Simulation summary

Calculations on ordered W0.5Mo0.5O3 (Pmn2_1) with DFT (LDA) (remark: doubtful: it includes the strain energy of another functional's geometry) yield a formation energy of -2.33 eV/atom. With DFT-r2SCAN, we obtain for AlB3As4 (P-43m) (remark: doubtful: it includes the strain energy of another functional's geometry) a formation energy of -0.02 eV/atom. With rev-vdW-DF2, we obtain for MoPt2-type VPt2 (Immm) a formation energy of -0.57 eV/atom. Experiment gives it a formation enthalpy of -111.6 kJ/mol (direct synthesis calorimetry at 1473 K). Calculations on Co2Ag2Si3Ge (Pm) with DFT-PBE (remark: doubtful: it includes the strain energy of another functional's geometry) yield a formation energy of -0.06 eV/atom. Calculations on KLaZrTiO6 (I-4) with AM05 yield a formation energy of -3.26 eV/atom. With PET-OMat-S (machine-learned potential), we obtain for the niobium tin sulfide NbSnS4 (C2/m) (remark: doubtful: it includes the strain energy of another functional's geometry) a formation energy of -0.61 eV/atom. Calculations on Sc4ZrTi2O12 (R-3) with optB88-vdW (remark: doubtful: it includes the strain energy of another functional's geometry) yield a formation energy of -3.66 eV/atom. Calculations on the yttrium scandium tantalum oxide YScTa2O8 (P2) with r2SCAN+D3(BJ)-ATM yield a formation energy of -3.53 eV/atom. Calculations on ordered GaTe0.5Se0.5 (R3m) with PBEsol+D3 (remark: doubtful: it includes the strain energy of another functional's geometry) yield a formation energy of -0.43 eV/atom. Calculations on the cesium nickel chloride CsNiCl3 (P6_3/mmc) with PET-OMat-S (machine-learned potential) yield a formation energy of -1.39 eV/atom. With DFT-r2SCAN, we obtain for CsGaS2-mC16 (remark: doubtful: it includes the strain energy of another functional's geometry) a formation energy of -1.27 eV/atom. With DFT-PBE, we obtain for I-Cu2WS4 (remark: doubtful: it includes the strain energy of another functional's geometry) a formation energy of -0.44 eV/atom.